Task: estimate the PBE result for GaAl3O6 (R3).
Answer: calculated least direct gap 4.64 eV
As measured, GaAl3O6 (alloy, R-3c) has a band gap of 7.88 eV (film, XPS energy-loss onset).

Q: What does PBE give for CsCl-type OsAl?
A: The bulk modulus is 237 GPa.

Task: estimate the HSE06 result for MgBP3O10 (C2).
Answer: volume 12.1 Å³ per atom

Q: What does PBE give for Mg2ZnAs2 (Cmc2_1, no. 36)?
A: The formation energy is -0.44 eV per atom.

Task: estimate the HSE06 result for CsLuO2 (P63/mmc).
Answer: calculated least direct gap 4.43 eV, density 7.96 g/cm³ and energy above competing phases 12 meV/atom
When CsLuO2 (phase not stated) is measured, the density is 7.8 g/cm³.

Q: What does PBEsol+U+V give for RbCoCl3 (Pm-3m, no. 221) (element: Co)?
A: The mean U by linear response is 6.50 eV, the mean V to the ligands by linear response is 0.35 eV and the d share of the valence-band top by PBEsol+U+V is 2 %.

Q: What does HSE06 give for BaSO4 (Imma)?
A: The formation energy is -2.30 eV per atom.
In experiments on BaSO4 (barite, Pnma), the formation enthalpy is -1465 kJ/mol (298 K).

Q: What does r2SCAN give for GdRhBi (Pnma, no. 62)?
A: The magnetic moment is 0.00 μB per atom.

Q: What does r2SCAN give for K4MnO3I2 (P21/m)?
A: The volume is 30.6 Å³ per atom.

Task: estimate the PBE result for La5Sn4 (P6_3/mcm, no. 193).
Answer: magnetic moment 0.00 μB per atom

Q: What does r2SCAN give for LaYCu2Se4 (P3m1)?
A: The density is 5.73 g/cm³, the energy above competing phases is 62 meV/atom and the cohesive energy is 4.67 eV/atom.

Task: estimate the a test of r²SCAN+U's magnetic order (no splitting calculated) result for VO(OH) (Pc, no. 7).
Answer: mean altermagnetic splitting in HSE06 0.000 eV

Task: estimate the r²SCAN+rVV10 result for Mn5Bi2Se2 (P-3m1, no. 164) (remark: the magnetic order is undecided).
Answer: largest atomic moment 4.39 μB, magnetisation 0.00 T, size of the spin polarisation at Fermi level 0.0 % and lead of parallel spins over the best other order -200.2 meV per magnetic atom

Task: estimate the r2SCAN result for LiCrVF6 (P312, no. 149).
Answer: volume 10.6 Å³ per atom

Task: estimate the PBE+U result for CoFeO3 (R3c, no. 161).
Answer: density 5.64 g/cm³

Task: estimate the r2SCAN result for Sr2MnVO6 (I4/mmm).
Answer: density 5.44 g/cm³ and cohesive energy 5.66 eV/atom

Task: estimate the r2SCAN result for cotunnite-type TiO2 (Pnma, no. 62).
Answer: density 5.18 g/cm³, energy above competing phases 266 meV/atom and cohesive energy 6.52 eV/atom
As measured, TiO2 (phase not stated) has a cohesive energy of 6.47 eV per atom. As measured, TiO2 (rutile, P42/mnm) has a density of 4.245 g/cm³.

Task: estimate the HSE06 result for Be3(SO4)2Cl2 (I-42d).
Answer: calculated band gap 7.46 eV

Task: estimate the r²SCAN+rVV10 result for RaThBr6 (C2/m, no. 12).
Answer: density 5.75 g/cm³, energy above competing phases 33 meV/atom and cohesive energy 4.26 eV/atom

Task: estimate the r²SCANh result for LaYS3 (Pnma).
Answer: volume 23.4 Å³ per atom

Task: estimate the r2SCAN result for YMnSi (Pnma).
Answer: calculated band gap 0.00 eV

Q: What does r²SCAN+D4 give for IO3 (P-1, no. 2)?
A: The magnetic moment is 0.00 μB per atom.

Task: estimate the r2SCAN result for Re5Os2B4 (R-3m, no. 166).
Answer: bulk modulus 379 GPa

Q: What does r2SCAN give for V5Al3N (P6_3/mcm, no. 193)?
A: The volume is 13.0 Å³ per atom.